Computed values

According to GFN1-xTB (tight binding), PdNi3Si4 [Pm] (remark: doubtful: it relaxed to a cell whose proportions differ from the given one's by over 8%) has a G_Hill of 26.72 GPa, a polycrystalline Young's modulus (Hill) of 73.66 GPa, a Poisson's ratio (Voigt–Reuss–Hill average) of 0.378, a polycrystalline longitudinal elastic wave velocity v_l of 4.892 km/s, a transverse wave speed c_T in a polycrystalline solid of 2.164 km/s and an elastic-constant Debye temperature T_D of 299.1 K.
According to PET-OMAD-S (machine-learned potential), ordered In₀.₅Ga₀.₅As₀.₅Sb₀.₅ [Pmm2] has a G_Hill of 24.59 GPa and a polycrystalline Young's modulus (Hill) of 63.35 GPa.
According to PET-MAD-S 1.6 (machine-learned potential), TlPbI3 [Pm-3m] (on the lattice of CsPbI3) has a G_Hill of 5.17 GPa, a polycrystalline Young's modulus (Hill) of 13.80 GPa, an elastic stiffness coefficient c11 of 34.97 GPa, an elastic stiffness coefficient c12 of 3.43 GPa, an elastic stiffness coefficient c44 of 1.88 GPa and a Poisson's ratio (Voigt–Reuss–Hill average) of 0.335.
According to MACE-MPA-0 (machine-learned potential), TiCoPtCu [Pmmm] has a G_Hill of 93.24 GPa, a polycrystalline Young's modulus (Hill) of 242.3 GPa, a Poisson's ratio (Voigt–Reuss–Hill average) of 0.299, a polycrystalline longitudinal elastic wave velocity v_l of 5.339 km/s, a transverse wave speed c_T in a polycrystalline solid of 2.856 km/s and an elastic-constant Debye temperature T_D of 401.1 K.
According to PET-OMat-S (machine-learned potential), NbAs [I4₁md] (at the lattice parameters of NbP) has a G_Hill of 103.3 GPa, a polycrystalline Young's modulus (Hill) of 272.5 GPa, an elastic stiffness coefficient c11 of 373.8 GPa, an elastic stiffness coefficient c12 of 242.6 GPa, an elastic stiffness coefficient c13 of 192.3 GPa and an elastic stiffness coefficient c33 of 298.4 GPa.
At the GFN1-xTB (tight binding) level, AlGa₂P₃ [P3m1] shows a G_Hill of 38.07 GPa, a polycrystalline Young's modulus (Hill) of 96.51 GPa, an elastic stiffness coefficient c11 of 127.1 GPa, an elastic stiffness coefficient c12 of 44.35 GPa, an elastic stiffness coefficient c13 of 36.74 GPa and an elastic stiffness coefficient c33 of 133.1 GPa.
According to rev-vdW-DF2, RuAsP [Pmn21] has a G_Hill of 120.9 GPa, a polycrystalline Young's modulus (Hill) of 291.8 GPa, a Poisson's ratio (Voigt–Reuss–Hill average) of 0.206, a polycrystalline longitudinal elastic wave velocity v_l of 6.764 km/s and a transverse wave speed c_T in a polycrystalline solid of 4.113 km/s.
At the GFN1-xTB (tight binding) level, Al₆P₅As [P3m1] shows a G_Hill of 35.52 GPa, a polycrystalline Young's modulus (Hill) of 90.92 GPa, an elastic stiffness coefficient c11 of 121.6 GPa, an elastic stiffness coefficient c12 of 50.08 GPa, an elastic stiffness coefficient c13 of 34.59 GPa and an elastic stiffness coefficient c33 of 138.1 GPa.
According to MACE-MPA-0 (machine-learned potential), GaIn2Sb2As [P3m1] has a G_Hill of 19.28 GPa, a polycrystalline Young's modulus (Hill) of 50.45 GPa, an elastic stiffness coefficient c11 of 76.19 GPa, an elastic stiffness coefficient c12 of 32.21 GPa, an elastic stiffness coefficient c13 of 24.74 GPa and an elastic stiffness coefficient c33 of 79.11 GPa.
According to PET-OMAD-S (machine-learned potential), VW₃CN₃ [Cm] has a G_Hill of 117.4 GPa and a polycrystalline Young's modulus (Hill) of 310.6 GPa.
At the DFT-PBE level, LaBiGa₂O₆ [P4/mmm] shows a G_Hill of 92.11 GPa, a polycrystalline Young's modulus (Hill) of 234.6 GPa, an elastic stiffness coefficient c11 of 286.5 GPa, an elastic stiffness coefficient c12 of 115.9 GPa and an elastic stiffness coefficient c13 of 115.1 GPa.
At the EAM (force field) level, CoAg2Cu [P2/m] shows a G_Hill of 42.83 GPa, a polycrystalline Young's modulus (Hill) of 116.2 GPa, a Poisson's ratio (Voigt–Reuss–Hill average) of 0.357, a polycrystalline longitudinal elastic wave velocity v_l of 4.473 km/s, a transverse wave speed c_T in a polycrystalline solid of 2.110 km/s and an elastic-constant Debye temperature T_D of 289.3 K.
At the PET-OMat-S (machine-learned potential) level, RuIr₃Sn₄ [R3] shows a G_Hill of 49.46 GPa, a polycrystalline Young's modulus (Hill) of 135.3 GPa, an elastic stiffness coefficient c11 of 237.4 GPa, an elastic stiffness coefficient c12 of 139.2 GPa, an elastic stiffness coefficient c13 of 139.4 GPa and an elastic stiffness coefficient c33 of 226.8 GPa.
At the MACE-MPA-0 (machine-learned potential) level, SrPbNb2O6 [P4/mmm] shows a G_Hill of 57.12 GPa, a polycrystalline Young's modulus (Hill) of 154.3 GPa, an elastic stiffness coefficient c11 of 306.2 GPa, an elastic stiffness coefficient c12 of 109.0 GPa, an elastic stiffness coefficient c13 of 110.4 GPa and an elastic stiffness coefficient c33 of 280.5 GPa.
According to MACE-MPA-0 (machine-learned potential), AlGa₂As₃ [P3m1] has a G_Hill of 34.05 GPa, a polycrystalline Young's modulus (Hill) of 88.11 GPa, a Poisson's ratio (Voigt–Reuss–Hill average) of 0.294, a theoretical Vickers hardness (H_v, empirical model) of 5.142 GPa, a polycrystalline longitudinal elastic wave velocity v_l of 5.035 km/s and a transverse wave speed c_T in a polycrystalline solid of 2.721 km/s.
According to PET-MAD-S 1.6 (machine-learned potential), Ti₆NbN₇ [R-3m] has a G_Hill of 145.4 GPa, a polycrystalline Young's modulus (Hill) of 366.8 GPa, an elastic stiffness coefficient c11 of 436.0 GPa, an elastic stiffness coefficient c12 of 138.7 GPa, an elastic stiffness coefficient c13 of 188.8 GPa and an elastic stiffness coefficient c33 of 400.1 GPa.
According to PET-OMAD-S (machine-learned potential), Ag₆InSi [P4/mmm] has a G_Hill of 21.06 GPa, a polycrystalline Young's modulus (Hill) of 59.18 GPa, an elastic stiffness coefficient c11 of 119.0 GPa, an elastic stiffness coefficient c12 of 95.58 GPa, an elastic stiffness coefficient c13 of 96.44 GPa and an elastic stiffness coefficient c33 of 120.8 GPa.
According to MACE-MPA-0 (machine-learned potential), B2 CoFe [Pm-3m] has a G_Hill of 111.7 GPa, a polycrystalline Young's modulus (Hill) of 285.1 GPa, an elastic stiffness coefficient c11 of 311.9 GPa, an elastic stiffness coefficient c12 of 162.4 GPa, an elastic stiffness coefficient c44 of 146.2 GPa and a Poisson's ratio (Voigt–Reuss–Hill average) of 0.276.
According to PET-OMat-S (machine-learned potential), ordered Cd₁.₅Mg₀.₅CoO₃ [P31m] (remark: not the ground state) has a G_Hill of 26.57 GPa, a polycrystalline Young's modulus (Hill) of 73.40 GPa, an elastic stiffness coefficient c11 of 132.9 GPa, an elastic stiffness coefficient c12 of 84.26 GPa, an elastic stiffness coefficient c13 of 80.74 GPa and an elastic stiffness coefficient c33 of 177.9 GPa.
According to SevenNet-0 (machine-learned potential), Ga₃P₂Sb [P3m1] has a G_Hill of 22.24 GPa, a polycrystalline Young's modulus (Hill) of 59.20 GPa, an elastic stiffness coefficient c11 of 88.75 GPa, an elastic stiffness coefficient c12 of 42.26 GPa, an elastic stiffness coefficient c13 of 39.47 GPa and an elastic stiffness coefficient c33 of 105.3 GPa.
According to DFT-PBEsol, GaN has a G_Hill of 108.2 GPa, a polycrystalline Young's modulus (Hill) of 272.5 GPa, an elastic stiffness coefficient c11 of 346.2 GPa, an elastic stiffness coefficient c12 of 127.4 GPa and an elastic stiffness coefficient c13 of 91.76 GPa. In experiments on it, the shear modulus is 118 GPa, the Young's modulus is 294 GPa, the C11 is 390 GPa (single crystal, 300 K), the C12 is 145 GPa (298 K) and the C13 is 110 GPa (wurtzite, 298 K).
At the PET-OMat-S (machine-learned potential) level, purple plague (AuAl₂) (at the lattice parameters of AuGa₂) shows a G_Hill of 7.48 GPa, a polycrystalline Young's modulus (Hill) of 21.71 GPa, an elastic stiffness coefficient c11 of 77.84 GPa, an elastic stiffness coefficient c12 of 73.45 GPa, an elastic stiffness coefficient c44 of 15.89 GPa and a Poisson's ratio (Voigt–Reuss–Hill average) of 0.452.
At the PET-OMat-S (machine-learned potential) level, ZrSSe [R3m] (at the lattice parameters of SnSSe) shows a G_Hill of 22.42 GPa, a polycrystalline Young's modulus (Hill) of 55.15 GPa, an elastic stiffness coefficient c11 of 67.17 GPa, an elastic stiffness coefficient c12 of 18.18 GPa, an elastic stiffness coefficient c13 of 15.86 GPa and an elastic stiffness coefficient c33 of 72.09 GPa.
According to DFT-PBE, GaP (at the lattice parameters of GaAs) has a G_Hill of 42.75 GPa, a polycrystalline Young's modulus (Hill) of 95.10 GPa, an elastic stiffness coefficient c11 of 86.10 GPa, an elastic stiffness coefficient c12 of 18.25 GPa and an elastic stiffness coefficient c44 of 49.91 GPa. When GaP (zincblende, F-43m) is measured, the C12 is 62.53 GPa (single crystal, 300 K, n-type, 1-8e16 cm-3). When unstrained GaP (F-43m) is measured, the shear modulus is 55.3 GPa (isotropic average of measured elastic constants), the Young's modulus is 140 GPa, the C11 is 141.2 GPa (single crystal, 300 K) and the C44 is 70.47 GPa (single crystal, 300 K).
At the PET-OMAD-S (machine-learned potential) level, HfSiC₂ [P6₃mc] shows a G_Hill of 56.53 GPa, a polycrystalline Young's modulus (Hill) of 152.5 GPa, an elastic stiffness coefficient c11 of 275.7 GPa, an elastic stiffness coefficient c12 of 103.0 GPa, an elastic stiffness coefficient c13 of 123.1 GPa and an elastic stiffness coefficient c33 of 264.4 GPa.
At the DFT-PBEsol level, Al₃PAs₂ [P3m1] (at the lattice parameters of Ga₃PAs₂) shows a G_Hill of 41.59 GPa, a polycrystalline Young's modulus (Hill) of 106.5 GPa, an elastic stiffness coefficient c11 of 144.4 GPa, an elastic stiffness coefficient c12 of 53.08 GPa and an elastic stiffness coefficient c13 of 44.09 GPa.
At the SevenNet-l3i5 (machine-learned potential) level, Ag₂AuIn₃Sn₂ [Pm] shows a G_Hill of 6.24 GPa and a polycrystalline Young's modulus (Hill) of 17.84 GPa.
At the CHGNet 0.3.0 (machine-learned potential) level, CaZn₅ [P6/mmm] shows a G_Hill of 17.20 GPa, a polycrystalline Young's modulus (Hill) of 47.19 GPa, an elastic stiffness coefficient c11 of 79.10 GPa, an elastic stiffness coefficient c12 of 44.00 GPa, an elastic stiffness coefficient c13 of 52.52 GPa and an elastic stiffness coefficient c33 of 105.2 GPa.
According to PET-OMAD-S (machine-learned potential), Y₂Sc₂GaN₅ [C2/m] has a G_Hill of 100.6 GPa, a polycrystalline Young's modulus (Hill) of 251.6 GPa, a Poisson's ratio (Voigt–Reuss–Hill average) of 0.250, a polycrystalline longitudinal elastic wave velocity v_l of 7.370 km/s, a transverse wave speed c_T in a polycrystalline solid of 4.256 km/s and an elastic-constant Debye temperature T_D of 611.4 K.
According to PET-OMat-S (machine-learned potential), HfWN2 [P3m1] has a G_Hill of 34.92 GPa, a polycrystalline Young's modulus (Hill) of 99.20 GPa, an elastic stiffness coefficient c11 of 228.4 GPa, an elastic stiffness coefficient c12 of 159.3 GPa, an elastic stiffness coefficient c13 of 199.8 GPa and an elastic stiffness coefficient c33 of 416.0 GPa.
According to SevenNet-0 (machine-learned potential), InAlO₃ [R3m] (at the lattice parameters of GaAlO₃) has a G_Hill of 74.84 GPa, a polycrystalline Young's modulus (Hill) of 207.6 GPa, an elastic stiffness coefficient c11 of 381.2 GPa, an elastic stiffness coefficient c12 of 286.8 GPa, an elastic stiffness coefficient c13 of 234.2 GPa and an elastic stiffness coefficient c33 of 484.0 GPa.
According to SevenNet-l3i5 (machine-learned potential), RuNiGe₄ [R-3m] has a G_Hill of 7.47 GPa, a polycrystalline Young's modulus (Hill) of 22.00 GPa, an elastic stiffness coefficient c11 of 144.0 GPa, an elastic stiffness coefficient c12 of 130.2 GPa, an elastic stiffness coefficient c13 of 111.8 GPa and an elastic stiffness coefficient c33 of 172.1 GPa.